First-principles data

MS2 predicts that wurtzite InN (space group P6$_3$mc) has an elastic constant C33 of 216 GPa, an elastic constant C44 of 46.3 GPa and an elastic constant C66 of 52.2 GPa. In experiments on InN (P63mc), the C33 is 265 GPa (film, grazing-incidence inelastic x-ray scattering), the C44 is 55 GPa (film, grazing-incidence inelastic x-ray scattering) and the C66 is 58 GPa (film, grazing-incidence inelastic x-ray scattering).
r²SCAN+rVV10 with independent particles and HSE06's gap, where absorption reaches 1 per μm predicts that cubic LiI (r2SCAN+rVV10 optimized structure) (remark: by direct transitions alone, 0.11 eV above the indirect gap) has a computed optical gap of 5.41 eV. Experimentally, LiI (Fm-3m) has a band gap of 5.9 eV.
LAK gives Nb$_2$K$_4$S$_{11}$ (space group Pca2$_1$) a lattice constant a of 13.281 Å, a lattice constant b of 7.440 Å and a lattice constant c of 18.147 Å. As measured, it has a = 13.107, b = 7.471, c = 17.966 Å (293 K, diffraction, on the paper's own axes).
RPBE predicts that RbYTe$_2$O$_6$ (space group Pnma) has a lattice constant a of 14.693 Å, a lattice constant b of 6.137 Å and a lattice constant c of 9.441 Å. Experimentally, it has a = 13.728, b = 6.041, c = 8.632 Å (298 K, diffraction, on the paper's own axes).
revTPSS predicts that Heusler Co2FeGe (space group Fm-3m) has a net magnetic moment of 1.44 μB per atom. Measurements on it find a saturation moment per atom of 1.498 μB (polycrystal, saturation magnetization).
LDA predicts that palmierite-type V$_2$Ba$_3$O$_8$ has a highest phonon at Γ with LO-TO splitting of 940 cm⁻¹.
PBE predicts that antifluorite Li2Te (space group Fm-3m) has a formation energy of -1.05 eV per atom. When it is measured, the formation enthalpy is -85 kcal/mol (298 K).
PBE0 predicts that W$_5$B$_{21}$ (space group P6$_3$/m) has a volume of 8.4 Å³ per atom.
r²SCANh predicts that Mg$_2$Si (space group Fm-3m) has a TO phonon at Γ of 286 cm⁻¹. In the lab, Mg2Si (Fm-3m) shows a zone-centre TO phonon of 278 cm⁻¹ (infrared absorption maximum).
revPBE+D3 gives cubic perovskite SnBaO$_3$ an elastic constant C33 of 262 GPa, an elastic constant C44 of 91.9 GPa and an elastic constant C66 of 91.9 GPa.
revPBE+D3 gives InCl$_3$ (space group C2/m) a formation energy of -1.25 eV per atom. As measured, InCl3 (C2/m) has a formation enthalpy of -128.4 kcal/mol (298 K).
revPBE+D3 gives LaTe$_3$ (space group Cmcm) a lattice constant a of 4.348 Å, a lattice constant b of 25.610 Å and a lattice constant c of 4.360 Å. In experiments on it, a = 4.392, b = 26.245, c = 4.417 Å (powder XRD, on the paper's own axes).
vdW-DF-cx predicts that YbAs (space group Fm-3m) has an isotropic shear modulus of 33.4 GPa, an isotropic Young's modulus of 85.8 GPa, an isotropic Poisson's ratio of 0.284, an elastic constant C11 of 168 GPa, an elastic constant C12 of 15.2 GPa and an elastic constant C13 of 15.2 GPa. Experiment gives it a C11 of 250.5 GPa (NaCl structure, single crystal, Brillouin scattering) and a C12 of 147.8 GPa (NaCl structure, single crystal, Brillouin scattering).
PBE gives bcc K a lattice constant a of 5.282 Å. Experimentally, it has a = 5.333 Å.
MS2 predicts that beta-CdTeO$_3$ (space group Pnma) has a lattice constant a of 7.436 Å, a lattice constant b of 14.518 Å and a lattice constant c of 11.044 Å. In the lab, it shows a = 7.458, b = 14.522, c = 11.046 Å (293 K, diffraction, on the paper's own axes).
revPBE gives cubic TiSrO$_3$ (space group Pm-3m) a highest phonon at Γ with LO-TO splitting of 711 cm⁻¹.
r²SCAN+D4 gives La$_5$Si$_3$ (space group I4/mcm) a formation energy of -0.69 eV per atom.
RPBE predicts that orthorhombic MnTbO$_3$ (remark: 4f moments left out) has a spin moment of Mn of 3.08 μB. In experiments on it, the ordered moment is 3.95 μB (for Mn, the largest moment in an elliptical cycloid, at 12 K, by neutron diffraction, on a powder).
vdW-DF3-opt2 predicts that MgSrF$_4$ (space group P2$_1$) has a volume of 13.3 Å³ per atom. Measurements on it find a volume of 13.20 Å³/atom (150 K, diffraction).
RPBE gives zircon (ZrSiO$_4$) a formation energy of -2.92 eV per atom. In the lab, it shows a formation enthalpy of -2034.2 kJ/mol (zircon, 298 K).
PBEsol predicts that 8H hexagonal perovskite Ta$_3$Ba$_4$LiO$_{12}$ has a lattice constant a of 5.762 Å and a lattice constant c of 19.029 Å. Measurements on Ta3Ba4LiO12 (P63mc) find a = 5.802, c = 19.085 Å (8H perovskite).
HSE06+D3 gives La4Cu6MnS10 (space group P-1) (remark: D3 may have made this false) a lattice constant a of 6.518 Å, a lattice constant b of 7.235 Å, a lattice constant c of 8.661 Å, a cell angle α of 83.65 degrees, a cell angle β of 74.68 degrees and a cell angle γ of 89.93 degrees.
optB88-vdW predicts that ZrSiS (space group P4/nmm) has a bulk modulus of 128 GPa. Experimentally, it has a bulk modulus of 141 GPa (tetragonal PbFCl-type, high-pressure synchrotron XRD).
RPBE predicts that N$_6$H$_{24}$Sb$_4$S$_3$O$_{12}$F$_{12}$ (space group P3) (remark: it relaxed far from the starting structure) has a volume of 12.8 Å³ per atom.